Within r2SCAN, As2Ga2Mg in R-3m is found to have a volume of 21.2 Å³ per atom.

As2HO6P in P2_1/c was studied in r2SCAN+rVV10, where its volume equals 13.4 Å³ per atom.

Within r2SCAN, Ag4GaSn in Imma is found to have a volume of 18.7 Å³ per atom.

Within r2SCAN+rVV10, Br5KRb2Zn in I4/mcm is found to have a volume of 33.2 Å³ per atom.

In4LaRh in Pmma was studied in r2SCAN, where its volume equals 23.5 Å³ per atom.

Tl4Se2S in Cmcm was studied in r2SCAN+rVV10, where its volume equals 30.1 Å³ per atom.

BiCu3Pd4 in P4/mmm was studied in r2SCAN, where its volume equals 14.8 Å³ per atom.

Within r2SCAN+rVV10, Ba3PbS6U in R-3c is found to have a volume of 28.8 Å³ per atom.

Within r2SCAN+rVV10, CsUS3 in Pm-3m is found to have a volume of 28.4 Å³ per atom.

Ru2Sc in Fd-3m was studied in r2SCAN, where its volume equals 16.2 Å³ per atom.

Bi2CuFeO6 in R3 was studied in r2SCAN+U, where its volume equals 12.1 Å³ per atom.

Within r2SCAN+rVV10, Ag3BrCl3 in P21/m is found to have a volume of 22.7 Å³ per atom.

Si2O3Cl2 in R-3 was studied in r2SCAN+rVV10, where its volume equals 19.2 Å³ per atom. In the lab, Si2O3Cl2 (R-3) shows a volume of 20.34 Å³/atom (291 K, diffraction).

AsGdS in Pnma was studied in r2SCAN, where its volume equals 21.4 Å³ per atom.

Within r2SCAN, Cu2FePt2 in C2/m is found to have a volume of 13.3 Å³ per atom.

Within r2SCAN, Pu3Al in Pm-3m is found to have a volume of 25.1 Å³ per atom.

BaGeLa in P4/nmm was studied in r2SCAN, where its volume equals 35.4 Å³ per atom.

Within r2SCAN+U+rVV10, AsBr6NiRb in P312 is found to have a volume of 32.9 Å³ per atom.

Within r2SCAN+U, Ca3CoO6 in C2 is found to have a volume of 12.6 Å³ per atom.

Within r2SCAN+rVV10, C9H10N4O4 in P-1 is found to have a volume of 9.2 Å³ per atom.

Within r2SCAN, MgSr in Cmcm is found to have a volume of 39.4 Å³ per atom.

MnCoAl2 in P4/mmm was studied in r2SCAN, where its volume equals 12.5 Å³ per atom.

Within r2SCAN+rVV10, Ag2BaS2Se2Sn in C2 is found to have a volume of 26.2 Å³ per atom.

Zr2CoGe in Pmn21 was studied in r2SCAN, where its volume equals 17.9 Å³ per atom.

Within r2SCAN+U+rVV10, Br8Fe2Na in P-1 is found to have a volume of 31.8 Å³ per atom.

FrO8S2V in P-3 was studied in r2SCAN+U, where its volume equals 15.8 Å³ per atom.

Within r2SCAN+U, Cl6KSrU in P-31c is found to have a volume of 34.6 Å³ per atom.

YAgIn6 in Cmmm was studied in r2SCAN, where its volume equals 24.6 Å³ per atom.

HfO6PbSr2 in P2_1/c was studied in r2SCAN, where its volume equals 14.1 Å³ per atom.

BaMg30MnO32 in P4/mmm was studied in r2SCAN+U, where its volume equals 9.8 Å³ per atom.

CmPN3 in P2_1 was studied in r2SCAN, where its volume equals 13.2 Å³ per atom.

Within r2SCAN, K3LaO6Sb2 in P-3m1 is found to have a volume of 20.0 Å³ per atom.